formula & space group & system & measured & functional & remark & average volume per atom [Å³/atom] \\
\hline
NbWSe$_{2}$Te$_{2}$ & P3m1, trigonal & +3% biaxial strain parallel to (0001) & - & rev-vdW-DF2 & - & 24.8 \\
Cu$_{3}$Mg$_{2}$CdSb$_{4}$ & P$\bar{4}$2m, tetragonal & under 6 GPa pressure & - & PBEsol & - & 22.1 \\
B$_{2}$NP & R3m, rhombohedral & - & - & PBEsol & - & 8.7 \\
KCo$_{2}$In$_{9}$ & P6/mmm, hexagonal & - & volume 23.63 Å³/atom (293 K, diffraction) & PBEsol & - & 22.8 \\
Ba$_{2}$SrTi$_{3}$O$_{9}$ & Pmm2, orthorhombic & +2% uniaxial strain parallel to [010] & - & PBE & - & 13.0 \\
SrBi & Cmcm, orthorhombic & - & - & WC & - & 36.0 \\
ZrWN2 & R-3m & - & - & SevenNet-l3i5 (machine-learned potential) & doubtful: it relaxed to a cell whose proportions differ from the given one's by over 8% & 11.3 \\
Bi$_{2}$FeAlO$_{6}$ & P4/mmm, tetragonal & - & - & SevenNet-l3i5 (machine-learned potential) & - & 11.4 \\
Rb$_{2}$S$_{3}$ & Cmc2$_{1}$, orthorhombic & +1% biaxial strain parallel to (100) & unstrained Rb2S3 (Cmc21): volume 30.28 Å³/atom (diffraction) & PBE & - & 32.5 \\
fluorite-type CoSi2 & Fm-3m & - & volume 12.87 Å³/atom (diffraction) & r2SCAN & - & 12.6 \\
Ba2Pt5Pd5 & Cmmm & - & - & PBEsol & - & 18.7 \\
ordered Sc$_{0.5}$In$_{0.5}$N & P4/mmm, tetragonal & +3% uniaxial strain parallel to [001] & - & PBE & - & 12.6 \\